First-principles data

Within DFT-r2SCAN, the (010) orthorhombic Mg1 Sc1 Tl1 surface (space group Cmmm, no. 65) is found to have a WF of 3.68 eV.

tetragonal F1 Lu1 S1 (space group P4/nmm, no. 129) was studied in DFT-PBE, where its volumetric mass density equals 7.99 g cm⁻³, its energy above the lowest-energy combination of other phases equals 49 meV/atom and its cohesive energy of the solid equals 5.66 eV/atom. Experiment gives F1 Lu1 S1 (hexagonal β, P63/mmc) a density of 6.73 g/cm³ (X-ray density).

Within r2SCAN+U, monoclinic Fr2 Mn1 O4 Rb1 (space group P2_1/m, no. 11) is found to have a volumetric mass density of 5.80 g cm⁻³ and an energy above the lowest-energy combination of other phases of -5 meV/atom.

Within DFT-r2SCAN, SrCaPb (space group P-62m) (no spin) is found to have a volume of 35.9 Å³ per atom. When SrCaPb (Pnma) is measured, the volume is 35.84 Å³/atom (diffraction).

tetragonal Ga1 Pt1 Rh1 Si1 U1 (space group P4/nmm, no. 129) was studied in DFT-r2SCAN, where its volumetric mass density equals 11.84 g cm⁻³, its energy above the lowest-energy combination of other phases equals 108 meV/atom, its cohesive energy of the solid equals 5.65 eV/atom and its D(EF) equals 0.60 per eV per atom.

monoclinic Cr1 O6 V4 (space group C2/m, no. 12) was studied in r2SCAN+U, where its enthalpy of formation equals -2.27 eV/atom.

cubic Mn7 Na1 O12 (space group Im-3, no. 204) was studied in DFT-r2SCAN, where its average Na binding energy equals 3.28 eV/atom, its Na-induced volumetric strain with respect to the empty framework equals 3.9 %, its average voltage for complete sodium deintercalation equals 3.28 V, its energy above competing phases after complete Na removal equals 43 meV/atom and its E_hull after complete Na extraction equals 43 meV/atom.

Within r2SCAN+U+rVV10, monoclinic Br4 Cr1 V1 (space group C2/c, no. 15) is found to have an enthalpy of formation of -1.08 eV/atom.

Within DFT-PBE, hexagonal Mo1 N4 V3 (space group P6_3/mmc, no. 194) is found to have a modulus of rigidity of 263.7 GPa and an elastic modulus of 628 GPa.

Within r2SCAN+U, monoclinic Cl8 Mn1 Ni3 (space group P2/m, no. 10) is found to have a calculated min. direct gap of 2.67 eV.

Within r2SCAN+rVV10, RaBr2 (space group P-62m) is found to have a total magnetic moment per atom of 0.00 μB/atom.

tetragonal Ga1 Pd2 V1 (space group I4/mmm, no. 139) was studied in DFT-r2SCAN, where its volume equals 14.5 Å³ per atom.

Within DFT-r2SCAN, orthorhombic Na3 S4 Sb1 (space group Pban, no. 50) is found to have a volumetric mass density of 2.54 g cm⁻³ and a cohesive energy of the solid of 2.99 eV/atom.

Within r2SCAN+rVV10, NaAcTc2O6 (space group R32) is found to have an enthalpy of formation of -2.35 eV/atom.

Within DFT-r2SCAN, rhombohedral Al2 Cu15 Y2 (space group R-3m, no. 166) is found to have a volume of 13.7 Å³ per atom.

PbF2 (space group P4/nmm) was studied in DFT-r2SCAN, where its volumetric mass density equals 8.69 g cm⁻³, its energy above the lowest-energy combination of other phases equals 27 meV/atom and its cohesive energy of the solid equals 4.03 eV/atom. In experiments on PbF2 (phase not stated), the density is 8.24 g/cm³ (293 K, one of two values) and the cohesive energy is 244.2 kcal/mol (experimental atomization energy per formula unit).

Within r2SCAN+rVV10, trigonal Cl1 Rh1 Se1 (space group P-3m1, no. 164) is found to have a total magnetic moment per atom of 0.00 μB/atom.

Within r2SCAN+rVV10, tetragonal Cd1 Cs3 I5 (space group I4/mcm, no. 140) is found to have a volumetric mass density of 4.51 g cm⁻³, an energy above the lowest-energy combination of other phases of -2 meV/atom and a cohesive energy of the solid of 2.67 eV/atom.

Within r2SCAN+rVV10, orthorhombic O8 Pb1 Sn3 (space group Cmmm, no. 65) is found to have a volume of 12.5 Å³ per atom.

Within r2SCAN+D4, triclinic Br3 Cl6 P1 (space group P1, no. 1) is found to have a volumetric mass density of 2.54 g cm⁻³.

tetragonal Ce1 P2 Th1 (space group P4/mmm, no. 123) was studied in DFT-PBE, where its maximum on-site magnetic moment equals 0.54 μB, its magnetic polarization J equals 0.08 T, its magnitude of the spin polarisation of the Fermi-level density of states equals 54 % and its E(lowest non-FM order) − E(FM) equals 9 meV per magnetic atom.

Within DFT-r2SCAN, hexagonal Br3 K1 V1 (space group P6_3/m, no. 176) is found to have a volume of 29.7 Å³ per atom.

rhombohedral Be1 Ni2 Ti1 (space group R-3m, no. 166) was studied in DFT-r2SCAN, where its enthalpy of formation equals -0.41 eV/atom.

monoclinic Fe2 Li2 Mn3 O10 (space group Cm, no. 8) (element: Li) was studied in r2SCAN+U, where its E_hull after complete Li extraction equals 113 meV/atom.

Within r2SCAN+rVV10, monoclinic Ag2 Hg3 Pd7 Te4 (space group P2/m, no. 10) is found to have a total magnetic moment per atom of 0.00 μB/atom.

trigonal Ge1 O6 Pb1 Te1 (space group P312, no. 149) was studied in DFT-HSE06, where its calculated electronic band gap equals 3.67 eV.

Within r2SCAN+rVV10, tetragonal Ca1 H4 N2 (space group I4_1/amd, no. 141) is found to have a total magnetic moment per atom of 0.00 μB/atom.

Within DFT-r2SCAN, CsCl-type IrGa (space group Pm-3m, no. 221) is found to have an enthalpy of formation of -0.43 eV/atom. Experiment gives it a formation enthalpy of -86.6 kJ/mol (give or take 0.019, by direct synthesis calorimetry).

orthorhombic Br4 Eu3 S1 (space group Amm2, no. 38) was studied in r2SCAN+U, with Eu²⁺ and U = 5 eV, where its band gap calculated using r²SCAN+U with explicit 4f electrons equals 2.17 eV.

Within DFT-r2SCAN, cubic Al1 Fe1 Li1 Si1 (space group F-43m, no. 216) (no spin) is found to have a modulus of rigidity of 59 GPa and an elastic modulus of 155 GPa.

Within a test of r2SCAN+U+rVV10's magnetic order (no splitting calculated), distorted infinite-layer CaFeO2 is found to have an average altermagnetic spin splitting (HSE06) of 0.000 eV.

Within DD-r2SCANH, monoclinic H2 O9 Si4 (space group C2/c, no. 15) is found to have an offset of the lowest direct gap above the band gap computed with DD-r²SCANH of 0.06 eV.